Nb1 O4 W1 (I41md) by PET-OMat-S (machine-learned potential) (remark: doubtful: it relaxed to a cell whose proportions differ from the given one's by over 8%) -> bulk modulus 187 GPa
orthorhombic iron disulfide by GGA-PBEsol -> bulk modulus 173 GPa; vs measured: bulk modulus = 146.5 GPa (powder, high-pressure X-ray diffraction)
Mg1 Ni5 (Cmmm) by GGA-PBEsol -> bulk modulus 173 GPa
Nb1 Ru3 Ti2 (P4/mmm) by MACE-MPA-0 (machine-learned potential) -> bulk modulus 217 GPa
Ba3 Ca1 O6 Sr2 (C2) by rigid-ion Morse (force field) -> bulk modulus 68 GPa
Ga1 N1 Nb1 Ta2 (Cmc21) by PET-OMat-S (machine-learned potential) -> bulk modulus 201 GPa
Ba2As3P3 (Cm) by r²SCAN -> bulk modulus 42 GPa
B1 La1 S3 (P21/m) by GGA-PBEsol -> bulk modulus 47 GPa
ordered Ta1.5Nb2.5N3 (Amm2) by PET-OMat-S (machine-learned potential) -> bulk modulus 275 GPa
Co2NiCu3 (P3m1) by EAM (force field) -> bulk modulus 141 GPa
Fe2 Ni3 Pt4 (C2/m) by EAM (force field) -> bulk modulus 204 GPa
Ir3 V1 Y2 (R-3m) by PET-OMAD-S (machine-learned potential) -> bulk modulus 175 GPa